{"formula": "MgHgTe2", "sg": "I-42d", "xc": "DD-RSH-CAM with spin-orbit coupling", "calculated Eg [eV]": 1.66}
{"formula": "orthorhombic SeSi", "sg": "Pnma", "xc": "HSE06 hybrid DFT", "calculated Eg [eV]": 0.41}
{"formula": "K6Ti2O7", "sg": "P21/c", "xc": "GW (G0W0@r²SCAN)", "calculated Eg [eV]": 5.95}
{"formula": "cubic In3O12Sb5", "sg": "I-43m", "xc": "G0W0 with spin-orbit coupling", "calculated Eg [eV]": 4.01}
{"formula": "chalcopyrite-type N2NaP", "xc": "HSE06 hybrid DFT", "calculated Eg [eV]": 6.17}
{"formula": "monoclinic ClI3Nb", "sg": "C2/m", "xc": "TASK", "calculated Eg [eV]": 0.50}
{"formula": "KAlF4", "sg": "P21/m", "xc": "r2SCAN meta-GGA", "calculated Eg [eV]": 8.02}
{"formula": "triclinic Sr4TiN4 (strontium titanium nitride)", "sg": "P-1", "xc": "HSE06 hybrid DFT", "calculated Eg [eV]": 1.97}
{"formula": "tetragonal InTe2Tl", "xc": "r2SCAN meta-GGA", "calculated Eg [eV]": 0.91, "experimental value": "band gap 0.86 eV (indirect)"}
{"formula": "orthorhombic In4Te3 (indium telluride)", "sg": "Pnnm", "xc": "HSE06 hybrid DFT", "calculated Eg [eV]": 0.48, "experimental value": "band gap 0.46 eV"}
{"formula": "hexagonal Br2HLa", "sg": "P63/mmc", "xc": "HSE06 hybrid DFT", "calculated Eg [eV]": 4.90}
{"formula": "trigonal HfO6PrSb", "sg": "P312", "xc": "HSE06 hybrid DFT", "remark": "4f levels left out", "calculated Eg [eV]": 5.18}